Simulation summary

We ran r2SCAN on La4Cu3Si3Br [P-6m2] and found that its formation energy per atom is -0.88 eV/atom.

When MgAl28O42 [P3, no. 143] is calculated with r2SCAN, the formation energy per atom is -3.20 eV/atom.

When ZnAu2SiS4 [P-42c, no. 112] is calculated with r2SCAN+rVV10, the formation energy per atom is -0.42 eV/atom.

When perovskite potassium tantalate is calculated with r2SCAN+rVV10, the formation energy per atom is -2.98 eV/atom. When it is measured, the formation enthalpy is -1408 kJ/mol (perovskite, powder, calorimetry).

When Sr16UTa6TcO24N8 [P1] is calculated with r2SCAN, the formation energy per atom is -2.68 eV/atom.

When KNa3B16P20 [P-4m2, no. 115] is calculated with r2SCAN, the formation energy per atom is -0.44 eV/atom.

We ran r2SCAN+rVV10 on In31MoSe40S8 [P1] and found that its formation energy per atom is -0.62 eV/atom.

When Mg2RhAgSb2 [I-42d, no. 122] is calculated with r2SCAN+rVV10, the formation energy per atom is -0.41 eV/atom.

When Hf4P2N3 [R-3m] is calculated with r2SCAN, the formation energy per atom is -1.40 eV/atom.

We ran r2SCAN on KHg4Ga5Se6S6 [P1] and found that its formation energy per atom is -0.65 eV/atom.

When LiLa7Ta7IO32 [P1, no. 1] is calculated with r2SCANh, the formation energy per atom is -3.19 eV/atom.

We ran r2SCAN+rVV10 on InSn2Te2Br [P21/m, no. 11] and found that its formation energy per atom is -0.41 eV/atom.